{"formula": "cubic potassium hexafluorochromate(IV)", "sg": "#225", "xc": "DFT-PBEsol", "crystal density [g/cm3]": 2.989, "average nearest-neighbor distance [Å]": 2.064, "cell length a [Å]": 8.157, "average bond length from K to its 12 closest atoms [Å]": 2.892, "experiment": "a = 8.104 Å (cubic)"}
{"formula": "PtCu3", "sg": "P2/m", "case": "(100) surface, 12.6 Å film", "xc": "DFT-PBEsol", "remark": "doubtful: it includes the strain energy of another functional's geometry", "surface energy γ [J m⁻²]": 2.49}
{"formula": "ScAlO3", "sg": "C2/m", "case": "(001) surface, 6.4 Å film", "xc": "DFT-PBE", "average nearest-neighbor distance [Å]": 1.931, "film thickness t from the outermost nuclear positions [Å]": 4.187, "minimum distance between any two atoms [Å]": 1.822}
{"formula": "hexagonal AlCu(11-20) surface", "sg": "#187", "case": "5.6-Å-thick slab", "xc": "DFT-PBE", "surface energy γ [J m⁻²]": 1.12}
{"formula": "monoclinic In2AlGaN4", "sg": "#6", "case": "neutral Al_In (site 2 of 2), 32-atom host supercell", "xc": "HSE06@PBE", "calculated width of the largest electronic gap close to EF [eV]": 1.878, "calculated energy of the lowest unoccupied state relative to the highest occupied state [eV]": 1.878}
{"formula": "hexagonal Sr6GaN5", "sg": "#193", "case": "Ba_Sr, 1 in every 12 substituted", "xc": "HSE06@PBE", "remark": "doubtful", "calculated width of the largest electronic gap close to EF [eV]": 1.198}
{"formula": "monoclinic Al5BP6", "sg": "#8", "case": "neutral Al_i, 36-atom host supercell, chemical potentials taken from the elemental phases", "xc": "MACE-MPA-0 (machine-learned potential)", "E_form [eV]": 0.37}
{"formula": "GeSi9", "sg": "R3m", "case": "neutral Si vacancy (site 1 of 9), 30-atom cell, Si-rich", "xc": "rSCAN", "remark": "doubtful: it includes the strain energy of another functional's geometry", "E_form [eV]": 3.96}
{"formula": "As2Se2S", "case": "sheet", "xc": "DFT (LDA)", "ionization potential [eV]": 5.30}
{"formula": "B19 TiPt", "sg": "Pmma", "case": "neutral Ti vacancy, 32-atom cell, Ti-rich", "xc": "DFT-PBEsol", "E_form [eV]": 2.49}
{"formula": "WSTe", "sg": "P63mc", "xc": "GLLB-SC", "calculated band gap [eV]": 0.84}
{"formula": "In2AlGaSn8P4", "sg": "P-6m2", "xc": "DFT-PBEsol", "calculated band gap [eV]": 0.00}
{"formula": "hexagonal Pt6GeSi2", "sg": "#174", "xc": "DFT (LDA)", "DOS near EF (about ±0.4 eV) [states/eV per atom]": 0.230}
{"formula": "BaNi2AsP", "sg": "I4mm", "case": "(100) surface, 4.0 Å film", "xc": "DFT-PBEsol", "surface energy γ [J m⁻²]": 0.85}
{"formula": "hexagonal rhodium monogermanide (RhGe)", "sg": "#186", "xc": "DFT-PBE", "atomic volume [Å³/atom]": 20.7, "experiment": "RhGe (Pnma): volume = 15.01 Å³/atom (diffraction)"}
{"formula": "trigonal Au3CuSn4(10-10) surface", "sg": "#164", "case": "11.1-Å-thick slab", "xc": "DFT-PBEsol", "electron work function [eV]": 4.41}